{"formula": "ordered In0.25Ga0.75Se0.25S0.75", "sg": "P3m1, no. 156", "xc": "PBE+D3(BJ)", "V/N [Å^3/atom]": 23.4}
{"formula": "Zr3SrBa2O9", "sg": "Pmm2, no. 25", "xc": "PBE", "V/N [Å^3/atom]": 15.0}
{"formula": "HfTa2TiO8", "sg": "Cmmm", "xc": "PBE", "ΔEf [eV per atom]": -2.95}
{"formula": "GaIn2N3", "sg": "P3m1, no. 156", "xc": "PET-OMat-S (machine-learned potential)", "V/N [Å^3/atom]": 14.6}
{"formula": "15R-ZnS", "case": "+3.38% [1-100]/[0001] shear strain", "xc": "PBEsol", "average distance from each atom to its closest neighbor [Å]": 2.316, "minimum first-shell distance around S [Å]": 2.314, "largest S–ligand distance in the first coordination shell [Å]": 2.329}
{"formula": "LuYSi2O7", "sg": "C2, no. 5", "case": "+1.6% [001] uniaxial strain, lateral dimensions fixed", "xc": "r2SCAN", "effective mass of electrons [m_e]": 0.50}
{"formula": "Pd3Au", "sg": "Pm-3m, no. 221", "case": "constrained to the AuCu3 lattice", "xc": "PW91", "remark": "doubtful", "mean density of states in a window of roughly ±0.2 eV centred on EF [states/eV per atom]": 1.089}
{"formula": "rhombohedral GdOF", "xc": "PBEsol", "magnetic moment per atom [μ_B/atom]": 2.33}
{"formula": "zinc-blende CdS", "case": "pressurized to 2 GPa", "xc": "PBEsol", "remark": "doubtful", "εs": 9.6, "experiment": "CdS (P63mc) at ambient pressure: static permittivity = 8.7 (300 K)"}
{"formula": "AlN", "sg": "P-6m2, no. 187", "case": "pressurized to 3 GPa", "xc": "r2SCAN", "calculated electronic band gap [eV]": 0.77, "experiment": "AlN (phase not stated) at ambient pressure: band gap = 6.2 eV (extrapolated to 0 K, Varshni fit)"}
{"formula": "CoMnY2O6", "sg": "P-6m2, no. 187", "case": "-2% equibiaxial strain in (11-20)", "xc": "PBEsol", "remark": "not the ground state; doubtful: the cells may differ in a second way, such as a distortion that only some of them made, so their differences needn't come from the stated change", "magnetic moment per atom [μ_B/atom]": 0.59}
{"formula": "SnO2", "sg": "P6222, no. 180", "xc": "RPBE", "V/N [Å^3/atom]": 23.7, "experiment": "SnO2 (P42/mnm): volume = 11.92 Å³/atom (diffraction)"}
{"formula": "SnPbF2Br2", "sg": "P4mm, no. 99", "xc": "PBEsol", "hole conductivity effective mass (directional harmonic mean) [m_e]": 1.379}
{"formula": "SnRb4O4", "sg": "P-1, no. 2", "case": "uniaxial strain ε = +3% along [100]", "xc": "MACE-MPA-0 (machine-learned potential)", "energy difference ΔE with respect to the unstrained lattice [meV per atom]": 0.826, "applied uniaxial stress (σ > 0 for tension) [GPa]": -0.137}
{"formula": "Zn6S2Se3Te", "sg": "P3m1", "xc": "Stillinger-Weber (force field)", "C44 [GPa]": 29.89}
{"formula": "NbMo2GeSi5", "sg": "Cm", "xc": "MACE-MPA-0 (machine-learned potential)", "lowest q = 0 optical phonon frequency ν_opt (minus sign if imaginary) [cm⁻¹]": 162.3}
{"formula": "trigonal Te", "xc": "vdW-DF-cx", "bulk modulus B0 [GPa]": 37, "experiment": "bulk modulus = 23 GPa (measurement temperature between 1 and 300 K)"}
{"formula": "CsCl-type RhFe", "xc": "r2SCAN", "V/N [Å^3/atom]": 13.4, "experiment": "volume = 13.41 Å³/atom (diffraction)"}
{"formula": "BiAuTe2O8", "sg": "P2, no. 3", "xc": "PBEsol", "mean distance between the bismuth site and the 4 closest atoms [Å]": 2.254}
{"formula": "Ti2SSe2Te", "sg": "P3m1", "case": "+1.5% biaxial strain in the (0001) plane", "xc": "rev-vdW-DF2", "V/N [Å^3/atom]": 23.1}
{"formula": "Ti2LaKO6", "sg": "P4/mmm, no. 123", "xc": "HSE06", "calculated electronic band gap [eV]": 3.29}
{"formula": "B1 NaBr", "case": "-2.4% equibiaxial strain in (001)", "xc": "LAK", "calculated electronic band gap [eV]": 5.40, "experiment": "unstrained NaBr (Fm-3m): band gap = 7.7 eV (single crystal)"}
{"formula": "NbTiBa2O6", "sg": "Fm-3m, no. 225", "xc": "SevenNet-l3i5 (machine-learned potential)", "aggregate compressional wave velocity VP [km s⁻¹]": 6.500, "polycrystalline transverse sound velocity [km s⁻¹]": 3.614, "Debye temperature (elastic) [K]": 500.3}
{"formula": "ordered Hf0.5Zr0.25Ti0.25O2", "sg": "Cm, no. 8", "case": "pressurized to 8 GPa", "xc": "PBEsol", "V/N [Å^3/atom]": 12.8}
{"formula": "GeSi2O6", "sg": "C2, no. 5", "case": "uniaxial strain ε = -2% along [001]", "xc": "PBE", "energy difference ΔE with respect to the unstrained lattice [meV per atom]": 1.500, "applied uniaxial stress (σ > 0 for tension) [GPa]": -1.739}
{"formula": "PtS2", "sg": "P-3m1, no. 164", "case": "+2% equibiaxial strain in (0001)", "xc": "rVV10", "remark": "without LO-TO splitting", "ω_max(Γ) [cm⁻¹]": 309, "experiment": "PtS2 (P-3m1): highest zone-centre phonon = 343 cm⁻¹ (film, Raman)"}
{"formula": "B1 InSb", "xc": "r2SCAN+SOC", "C44 [GPa]": 12.65}
{"formula": "wurtzite CdSe", "case": "wurtzite starting geometry", "xc": "r2SCAN", "V/N [Å^3/atom]": 28.9, "experiment": "volume = 28.05 Å³/atom (diffraction)"}
{"formula": "VCrSr2O6", "sg": "Fm-3m, no. 225", "xc": "PBE", "lattice parameter along the a axis [Å]": 7.729, "D_calc [g/cc]": 5.383, "average distance from each atom to its closest neighbor [Å]": 2.076}
{"formula": "alpha-AlAsO4", "case": "+2% equibiaxial strain in (0001)", "xc": "PET-OMat-S (machine-learned potential)", "V/N [Å^3/atom]": 15.0, "experiment": "unstrained AlAsO4 (P3121): volume = 13.68 Å³/atom (diffraction)"}
{"formula": "FeLiP2O7", "sg": "P21, no. 4", "xc": "r2SCAN", "largest atomic spin magnetic moment [μ_B]": 4.220, "experiment": "ordered moment = 4.6 μB (for Fe, at 1.5 K)"}
{"formula": "TlZnScC2", "sg": "P-4m2, no. 115", "case": "pressurized to 5 GPa", "xc": "PBE", "lattice parameter along the a axis [Å]": 3.841, "lattice constant c [Å]": 5.439, "D_calc [g/cc]": 7.010, "average distance from each atom to its closest neighbor [Å]": 2.265, "minimum first-shell distance around Sc [Å]": 2.198, "largest Sc–ligand distance in the first coordination shell [Å]": 2.198}